Calculated properties

Crystal; Space group; Case; lab value; Theory; Remark; Result
lead tungstate (PbWO4); I4_1/a; on the lattice of CaWO4; unstrained PbWO4 (I41/a): band gap 4.7 eV (thermoluminescence and photocurrent); ωB97X; -; computed smallest direct gap 8.606 eV
V3Mo5; Im-3m; -; -; vdW-DF3-opt1; -; computed band gap 0.00 eV
Li3As; Pm-3n; -; Li3As (P63/mmc): volume 16.27 Å³/atom (diffraction); DFT-LDA; -; volume 13.9 Å³ per atom
PtN2; Pa-3; +1.6% biaxial strain in the (001) plane; -; r²SCAN; -; computed band gap 1.35 eV
Ba2TaO4; I4/mmm; -; -; r2SCAN+D3(BJ); -; density of states within about 0.2 eV of the Fermi level 0.300 states/eV per atom
Ba2IrZnN; P4/mmm; -; -; HISS+SOC; -; density of states within about 0.2 eV of the Fermi level 0.409 states/eV per atom
Li2BaSiS4; I-42m; -; -; PET-MAD-S 1.6 (machine-learned potential); -; lowest optical phonon at the zone centre (negative if imaginary) 96.70 cm⁻¹
CsLuSe2; P6_3/mmc; -; -; MACE-MPA-0 (machine-learned potential); -; volume 31.8 Å³ per atom
LaRuGe; P4/nmm; -; -; PET-OMAD-S (machine-learned potential); -; volume 21.5 Å³ per atom
NiCu3Ag2; P-3m1; -; -; GGA-PBEsol; -; "density of states within about 0.2 eV of the Fermi level 0.469 states/eV per atom; shear modulus (Hill average) 52.38 GPa; Young's modulus (Hill average) 141.1 GPa; elastic constant C11 242.2 GPa; elastic constant C12 119.0 GPa; elastic constant C13 101.5 GPa"
KHgInBr6; P312; -; -; TASK; -; mean electron effective mass 1.05 electron masses
WTiSiC3; P3m1; -; -; GGA-PBEsol; without LO-TO splitting; highest zone-center phonon frequency 782 cm⁻¹
LuYRu2Si2; P4mm; -; -; r²SCAN; -; resistivity at 300 K 43.6 μΩ cm
CaRuPtSi2; I-4m2; -; -; HSE12; without LO-TO splitting; highest zone-center phonon frequency 437 cm⁻¹
La2PdSn3; Cm; -; -; GGA-PBEsol; without LO-TO splitting; highest zone-center phonon frequency 193 cm⁻¹
Hf2ZrGa3; Cmmm; +0.75% biaxial strain in the (001) plane; -; GGA-PBEsol; without LO-TO splitting; highest zone-center phonon frequency 220 cm⁻¹
CrB-type niobium monoboride; -; +0.8% biaxial strain in the (001) plane; -; r²SCAN; without LO-TO splitting; highest zone-center phonon frequency 617 cm⁻¹
ordered Mo0.75W0.25O3; Cm; at 4 GPa; -; GGA-PBEsol; without LO-TO splitting; highest zone-center phonon frequency 1034 cm⁻¹
MgCrO2; P4/mmm; -; -; BLYP; not the ground state; volume 10.3 Å³ per atom
CsRb2KH4; P4/mmm; -; -; PET-OMAD-S (machine-learned potential); -; volume 26.5 Å³ per atom
MgCu2SiS2TeSe; P1; -; -; optB88-vdW; -; energy of mixing from MgCu2SiS2Se2 and MgCu2SiS2Te2 in the C2 structure 5.778 meV/atom
CuGaCl4; I-4; +2% biaxial strain in the (001) plane, other dimensions held; -; r²SCAN; -; "energy relative to the unstrained cell 1.041 meV/atom; mean in-plane stress, positive in tension 0.316 GPa"
CsNaLiLaI6; R3; -; -; PET-OMAD-S (machine-learned potential); -; "highest zone-centre vibration of the computed cell 197.7 cm⁻¹; energy of mixing from CsNa2LaI6 and CsLi2LaI6 in the R3 structure -2.247 meV/atom"
NbTa2VC2; Pm; -; -; HSE; -; computed band gap 0.00 eV